First-principles data

Within DFT-PBE, PbTlI3 (#221) is found to have a shear modulus (Hill average) of 5.32 GPa, a Young's modulus (Hill average) of 14.31 GPa, an elastic constant C11 of 37.42 GPa, an elastic constant C12 of 4.30 GPa and an elastic constant C44 of 1.87 GPa.

Within PET-MAD-S 1.6 (machine-learned potential), InCuSe2 (#115) (pressurized to 2 GPa) is found to have a shear modulus (Hill average) of 20.34 GPa, a Young's modulus (Hill average) of 55.50 GPa, an elastic constant C11 of 105.5 GPa, an elastic constant C12 of 40.72 GPa, an elastic constant C13 of 60.22 GPa and an elastic constant C33 of 81.92 GPa. In experiments on InCuSe2 (I-42d) at ambient pressure, the shear modulus is 21.81 GPa (polycrystal, 295 K, from pulse-echo speeds of sound). In experiments on InCuSe2 (chalcopyrite, I-42d) at ambient pressure, the Young's modulus is 68.8 GPa (ultrasound).

Within SevenNet-l3i5 (machine-learned potential), SnMgO3 (#155) is found to have a shear modulus (Hill average) of 71.42 GPa, a Young's modulus (Hill average) of 183.8 GPa, an elastic constant C11 of 249.8 GPa, an elastic constant C12 of 107.6 GPa, an elastic constant C13 of 84.71 GPa and an elastic constant C33 of 241.2 GPa.

TaOS (Cmmm) was studied in CHGNet 0.3.0 (machine-learned potential), where its shear modulus (Hill average) equals 35.54 GPa, its Young's modulus (Hill average) equals 98.98 GPa, its Poisson's ratio (Hill average) equals 0.392, its longitudinal speed of sound in a polycrystal equals 4.940 km/s, its transverse speed of sound in a polycrystal equals 2.079 km/s and its elastic Debye temperature equals 281.2 K.

L12 AlPt3 (in the Pt3Ga lattice) was studied in MACE-MPA-0 (machine-learned potential), where its shear modulus (Hill average) equals 79.95 GPa, its Young's modulus (Hill average) equals 213.2 GPa, its elastic constant C11 equals 283.6 GPa, its elastic constant C12 equals 177.8 GPa, its elastic constant C44 equals 105.5 GPa and its Poisson's ratio (Hill average) equals 0.333.

alpha-GeTe (#160) was studied in DFT (LDA), where its shear modulus (Hill average) equals 35.80 GPa, its Young's modulus (Hill average) equals 85.80 GPa, its elastic constant C11 equals 113.2 GPa, its elastic constant C12 equals 19.45 GPa and its elastic constant C13 equals 28.06 GPa. When it is measured, the shear modulus is 20 GPa (resonant ultrasound spectroscopy at room temperature) and the Young's modulus is 50.9 GPa (resonant ultrasound spectroscopy at room temperature).

ordered Zr0.5Ti0.5Si (#47) was studied in MACE-MPA-0 (machine-learned potential), where its shear modulus (Hill average) equals 40.44 GPa, its Young's modulus (Hill average) equals 108.7 GPa, its Poisson's ratio (Hill average) equals 0.343, its longitudinal speed of sound in a polycrystal equals 5.883 km/s, its transverse speed of sound in a polycrystal equals 2.873 km/s and its elastic Debye temperature equals 377.1 K.

La2CoO4 (Cmmm) was studied in MACE-MPA-0 (machine-learned potential) (remark: not the ground state), where its shear modulus (Hill average) equals 55.61 GPa, its Young's modulus (Hill average) equals 146.3 GPa, its highest zone-centre vibration of the computed cell equals 541.8 cm⁻¹, its Poisson's ratio (Hill average) equals 0.315, its longitudinal speed of sound in a polycrystal equals 5.463 km/s and its transverse speed of sound in a polycrystal equals 2.837 km/s.

HfZrTi2N4 (Cccm) was studied in MACE-MPA-0 (machine-learned potential), where its shear modulus (Hill average) equals 132.1 GPa, its Young's modulus (Hill average) equals 338.2 GPa, its highest zone-centre vibration of the computed cell equals 585.4 cm⁻¹, its energy relative to the I-4m2 order equals -8.963 meV/atom, its Poisson's ratio (Hill average) equals 0.280 and its longitudinal speed of sound in a polycrystal equals 7.316 km/s.

Within PET-OMat-S (machine-learned potential), SnMgN2 (#115) is found to have a shear modulus (Hill average) of 63.67 GPa, a Young's modulus (Hill average) of 162.5 GPa, an elastic constant C11 of 243.3 GPa, an elastic constant C12 of 34.15 GPa, an elastic constant C13 of 91.54 GPa and an elastic constant C33 of 169.8 GPa.

Within MACE-MPA-0 (machine-learned potential), Mo3ZnLa2O10 (#119) is found to have a shear modulus (Hill average) of 38.76 GPa, a Young's modulus (Hill average) of 103.3 GPa, an elastic constant C11 of 229.0 GPa, an elastic constant C12 of 79.01 GPa, an elastic constant C13 of 72.39 GPa and an elastic constant C33 of 102.1 GPa.

Within DFT-PBEsol, ordered W0.5Mo0.5Si2 (#3) (remark: doubtful) is found to have a shear modulus (Hill average) of 159.2 GPa, a Young's modulus (Hill average) of 387.5 GPa, a Poisson's ratio (Hill average) of 0.217, a longitudinal speed of sound in a polycrystal of 7.349 km/s, a transverse speed of sound in a polycrystal of 4.420 km/s and an elastic Debye temperature of 614.1 K.